{"compound": "hexagonal NbWCo6", "space_group": "P-6m2", "method": "r2SCAN", "remark": "without LO-TO splitting", "highest zone-center phonon [cm-1]": 312}
{"compound": "wurtzite HgSe", "space_group": "P63mc", "method": "PBEsol", "remark": "without LO-TO splitting", "highest zone-center phonon [cm-1]": 175, "experiment": "HgSe (F-43m): highest zone-centre phonon = 132 cm⁻¹ (far-infrared reflectivity)"}
{"compound": "hexagonal InCu2Sn", "space_group": "P-6m2", "method": "PBEsol", "remark": "without LO-TO splitting", "highest zone-center phonon [cm-1]": 228}
{"compound": "ZrRuSb", "space_group": "F-43m", "method": "PET-OMAD-S (machine-learned potential)", "remark": "without LO-TO splitting", "highest zone-center phonon [cm-1]": 172}
{"compound": "trigonal Cd2HgS3", "space_group": "P3m1", "method": "PET-OMAD-S (machine-learned potential)", "remark": "without LO-TO splitting", "highest zone-center phonon [cm-1]": 288}
{"compound": "rutile SnO2", "space_group": "P42/mnm", "system": "+1% uniaxial strain along [001], other dimensions held", "method": "PET-MAD-S 1.6 (machine-learned potential)", "remark": "without LO-TO splitting", "highest zone-center phonon [cm-1]": 749, "experiment": "unstrained SnO2 (P42/mnm): highest zone-centre phonon = 781 cm⁻¹ (Raman)"}
{"compound": "rhombohedral RuNi", "space_group": "R-3m", "method": "PBEsol", "remark": "without LO-TO splitting", "highest zone-center phonon [cm-1]": 248}
{"compound": "cubic NaHg2", "space_group": "Fd-3m", "system": "with the lattice vectors of NaAg2", "method": "PET-OMAD-S (machine-learned potential)", "remark": "without LO-TO splitting", "highest zone-center phonon [cm-1]": 225}
{"compound": "tetragonal In2PAs", "space_group": "I-42d", "method": "PBEsol", "remark": "without LO-TO splitting", "highest zone-center phonon [cm-1]": 315}
{"compound": "cubic Sc3BTl", "space_group": "Pm-3m", "method": "PET-OMAD-S (machine-learned potential)", "remark": "without LO-TO splitting", "highest zone-center phonon [cm-1]": 439}
{"compound": "hexagonal Be", "space_group": "P63/mmc", "system": "at a pressure of 10 GPa", "method": "PBEsol", "remark": "without LO-TO splitting", "highest zone-center phonon [cm-1]": 763}
{"compound": "alpha-AlF3", "space_group": "R-3c", "system": "at a pressure of 2.5 GPa", "method": "PET-MAD-S 1.6+D3(BJ) (machine-learned potential)", "remark": "without LO-TO splitting", "highest zone-center phonon [cm-1]": 693}